We ran DFT (LDA) on a nanosheet of ordered InTe0.5Se0.5 (No. 8) (1 monolayer) and found that its E_vac − E_CBM is 4.55 eV.
When the (11-20) surface of Al2NP (R3m) (3.5 Å film) is calculated with DFT-PBE, the specific surface energy is 0.40 J m-2.
We ran DFT (LDA) on the (10-10) surface of wurtzite BP (P63mc) (11.1 Å film) and found that its ionization energy is 5.22 eV.
We ran DFT-PBEsol on the (010) facet of CoNiB2 (No. 38) (d_slab = 5.8 Å) and found that its nearest-neighbor distance averaged over all atoms is 1.903 Å, its z_max − z_min of the slab's atomic positions is 4.176 Å and its shortest nearest-neighbor distance is 1.747 Å.
When Bi2Sb2SeTe5 (No. 10) is calculated with PET-OMat-S+D3(BJ) (machine-learned potential), the enthalpy of formation is -0.21 eV/atom.
When HfPbSi4N8 (No. 160) is calculated with DFT-PBEsol, the crystal density is 6.881 g cm⁻³, the nearest-neighbor distance averaged over all atoms is 1.877 Å, the a-axis lattice constant is 5.733 Å, the length of lattice vector c is 15.52 Å, the mean interatomic distance between hafnium and its 4 nearest neighbouring atoms is 2.044 Å and the mean interatomic distance between lead and its 4 nearest neighbouring atoms is 2.208 Å.
When the (11-20) facet of WSiC2 (No. 160) (d_slab = 7.7 Å) is calculated with WC, the electronic DOS in a window of about ±0.2 eV centered on the Fermi energy is 0.401 states/eV per atom.
We ran DFT-HSE06 on a nanosheet of GeBiSbTe4 (No. 12) (1 monolayer) and found that its ionization energy is 5.32 eV.
We ran DFT (LDA) on a neutral niobium-site vacancy (V_{Nb}) in a sheet of NbSe2 (36-site supercell) and found that its work function φ is 5.73 eV.
When AlTaO4 (No. 36) is calculated with MACE-MPA-0 (machine-learned potential), the atomic volume is 12.2 A^3/atom. Experimentally, AlTaO4 (C2/m) has a volume of 11.73 Å³/atom (diffraction).
We ran DFT-r2SCAN on the (10-10) facet of GaN (d_slab = 11.0 Å) and found that its ionization energy is 5.95 eV. Experimentally, GaN (P63mc) has an ionisation energy of 7.5 eV (p-type; sum of electron affinity and band gap).
We ran DFT-PBE on YAlO3 (No. 167) and found that its enthalpy of formation is -3.31 eV/atom. In experiments on YAlO3 (perovskite, Pnma), the formation enthalpy is -1813.4 kJ/mol (298 K).
We ran DFT-PBEsol on the (001) facet of monoclinic ZnWO4 (d_slab = 7.4 Å) and found that its E_vac − E_CBM is 5.56 eV.
When a gallium-on-zinc substitution (Ga_{Zn}) in ZnGePAs (No. 160) (substituted fraction x = 1/7) is calculated with DFT (LDA), the electronic DOS in a window of about ±0.4 eV centered on the Fermi energy is 0.226 states/eV per atom.
When Ga2AsN (No. 8) is calculated with PET-MAD-S 1.6 (machine-learned potential), the enthalpy of formation is -0.33 eV/atom.
We ran DFT-PBE on ilmenite-type LiTaO3 (R-3) and found that its atomic volume is 11.6 A^3/atom. In experiments on LiTaO3 (R3c), the volume is 10.57 Å³/atom (293 K, diffraction).
When the (001) facet of CdSnO3 (No. 62) (d_slab = 11.1 Å) is calculated with LAK, the ionization energy is 6.94 eV.
When the (010) facet of alpha-SnS (No. 62) (d_slab = 6.0 Å) is calculated with DFT-PBEsol (remark: doubtful), the ionization energy is 4.91 eV. When SnS (Pnma) is measured, the ionisation energy is 4.71 eV (single crystal, 300 K, XPS).
When a selenium-on-arsenic substitution (Se_{As}) (next to 6 Ba and 3 Na) in NaLiBa2As2 (No. 189) (substituted fraction x = 1/12) is calculated with DFT-PBE, the a-axis lattice constant is 8.031 Å, the length of lattice vector c is 9.497 Å, the ⟨d⟩ from the doped site to its 9 NNs is 3.371 Å and the lattice volume change on a per-atom basis is -0.064 %.
We ran SevenNet-0 (machine-learned potential) on In5P3As2 (I-4m2) and found that its bulk modulus B_0 is 53 GPa.
When the (11-20) surface of wurtzite CdSe (P63mc) (4.3 Å film) is calculated with DFT-r2SCAN, the calculated bandgap is 2.54 eV. When bulk CdSe (hexagonal, P63mc) is measured, the band gap is 1.74 eV.
When the (100) surface of Ca2As (I4/mmm) (9.2 Å film) is calculated with DFT-PBE, the nearest-neighbor distance averaged over all atoms is 2.969 Å, the z_max − z_min of the slab's atomic positions is 8.212 Å and the shortest nearest-neighbor distance is 2.801 Å.
When a nitrogen-on-oxygen substitution (N_{O}) (site 4 of 5) in La2Si2O7 (No. 11) (substituted fraction x = 1/28) is calculated with r2SCAN+D3(BJ), the total spin magnetic moment of the cell is 1 μB and the maximum site-projected spin moment is 0.533 μB.
We ran DFT-r2SCAN on an aluminum-on-silicon substitution (Al_{Si}) in ordered IrSi0.25Ge0.75 (No. 146) (substituted fraction x = 1/4) and found that its energy of substitution is -0.76 eV.